ThCr2Si2-type LaCo2P2 (I4/mmm) was studied in r2SCAN (remark: the magnetic order is undecided), where its largest atom-resolved magnetic moment equals 0.70 μ_B, its saturation magnetization equals 0.00 T, its absolute DOS spin polarization at EF equals 0.0 % and its energy of the lowest non-ferromagnetic order relative to the ferromagnetic state equals -1 meV per magnetic atom. In experiments on LaCo2P2 (I4/mmm), the ordered moment is 0.44 μB (for Co, by neutron diffraction, on a polycrystal) and the saturation moment per atom is 0.16 μB.
Cs₂KCo₂O₅ (Cm) was studied in r2SCAN+U (remark: the magnetic order is undecided), where its largest atom-resolved magnetic moment equals 2.87 μ_B, its saturation magnetization equals 0.05 T and its energy of the lowest non-ferromagnetic order relative to the ferromagnetic state equals -296 meV per magnetic atom.
Co₂CrI₆ (Pnnm) was studied in r2SCAN+U+rVV10, where its largest atom-resolved magnetic moment equals 3.70 μ_B, its saturation magnetization equals 0.00 T and its energy of the lowest non-ferromagnetic order relative to the ferromagnetic state equals -32 meV per magnetic atom.
HfVCo₂ (Fm3̄m) was studied in r2SCAN, where its largest atom-resolved magnetic moment equals 1.35 μ_B, its saturation magnetization equals 0.66 T, its absolute DOS spin polarization at EF equals 68 % and its energy of the lowest non-ferromagnetic order relative to the ferromagnetic state equals 46 meV per magnetic atom.
CsFeRuAs2 (Pmma) was studied in r2SCAN, where its largest atom-resolved magnetic moment equals 2.98 μ_B, its saturation magnetization equals 0.00 T, its absolute DOS spin polarization at EF equals 0.0 % and its energy of the lowest non-ferromagnetic order relative to the ferromagnetic state equals -341 meV per magnetic atom.
Within r2SCAN, La₂MnP₂F₂ (P4̄m2) is found to have a largest atom-resolved magnetic moment of 3.88 μ_B, a saturation magnetization of 0.00 T and an energy of the lowest non-ferromagnetic order relative to the ferromagnetic state of -151 meV per magnetic atom.
Fe12CuN4 (Im-3) was studied in r2SCAN, where its largest atom-resolved magnetic moment equals 2.69 μ_B, its saturation magnetization equals 0.75 T, its absolute DOS spin polarization at EF equals 5 % and its energy of the lowest non-ferromagnetic order relative to the ferromagnetic state equals -15 meV per magnetic atom.
Within r2SCAN, EuRhCuP2 (P4/nmm) is found to have a largest atom-resolved magnetic moment of 6.72 μ_B, a saturation magnetization of 0.00 T, an absolute DOS spin polarization at EF of 0.0 % and an energy of the lowest non-ferromagnetic order relative to the ferromagnetic state of -7 meV per magnetic atom.